Computed values

r²SCAN run on Mg5SnV12O36 [C2/m] finished: volume = 11.3 Å³ per atom
r²SCAN+rVV10 run on Tl2LaCl5 [Pnma], (110) face finished: surface energy = 0.33 J/m²
r²SCAN run on RuSO4 [Cmcm] finished: net magnetic moment = 0.00 μB per atom
r²SCAN run on Zr4Co7Ga [Amm2] finished: bulk modulus = 153 GPa
r²SCAN run on RbCuGaSb2O8 [Pm] finished: net magnetic moment = 0.00 μB per atom
r²SCAN+U run on Nd2NiO4 [Immm] finished: volume = 13.8 Å³ per atom [measured: Nd2NiO4 (Cmce): volume = 12.98 Å³/atom (diffraction)]
HSE run on VO2F [P3121] finished: formation energy = -2.48 eV per atom
r²SCAN+rVV10 run on CuAsTe [Pnma], (312) face finished: work function = 5.14 eV
r²SCAN+rVV10 run on AgCN [R3m] finished: density = 4.43 g/cm³, energy above competing phases = 507 meV/atom, cohesive energy = 4.73 eV/atom [measured: density = 3.95 g/cm³ (given as specific gravity)]
r²SCAN+rVV10 run on LiInS2 [R-3m] finished: shear modulus = 38 GPa, Young's modulus = 94 GPa
RPBE run on NiZn2 [Pnma], (012) face (remark: on (012), nearest to Ni) finished: energy of CO2's fragments side by side in RPBE = -0.40 eV
r²SCAN run on Ta2W2C3N [Cmm2], dilute-limit Cu incorporation finished: heat of solution of Cu = 2.46 eV, heat of solution of Cu at saturation = 2.46 eV, change of volume by one atom of Cu = -2.1 Å³, excess of the heat at saturation over that from the element = 0.00 eV
r²SCAN+rVV10 run on famatinite-type Cu3SbSe4 finished: density = 5.84 g/cm³, cohesive energy = 3.46 eV/atom, states at Fermi level = 0.248 per eV per atom [measured: density = 5.77 g/cm³]
r²SCAN+rVV10 run on ScRu2Sb [Fm-3m] finished: density = 9.68 g/cm³, energy above competing phases = -109 meV/atom, cohesive energy = 5.77 eV/atom
HSE run on AgAlO2 [Pna21] finished: calculated least direct gap = 2.66 eV, calculated band gap with spin-orbit coupling = 2.35 eV [measured: band gap = 2.8 eV (powder)]
r²SCAN+rVV10 run on LiRuRhSn [F-43m], (100) face finished: surface energy = 2.07 J/m²
r²SCAN run on Na2Sr4(O2)5 [C2/m], (001) face finished: surface energy = 0.25 J/m²
r²SCAN run on LiLa2BiO6 [P21/c] finished: net magnetic moment = 0.00 μB per atom
r²SCAN run on Ba3SiO4 [I4/mcm], (100) surface finished: surface energy = 0.31 J/m²
r²SCAN run on CdAlAsS [Pca21] finished: calculated band gap = 1.95 eV
r²SCAN run on Sc4Zr3O12 [P-1] finished: volume = 11.7 Å³ per atom
r²SCAN run on Zr2TiAl3 [R-3m] finished: shear modulus = 87 GPa, Young's modulus = 209 GPa
r²SCAN+rVV10 run on Hg4TeSe2S [I-42m] finished: share of the equilibrium shape on {001} = 15 %
SCAN run on orthorhombic perovskite ScAlO3 finished: formation energy = -3.62 eV per atom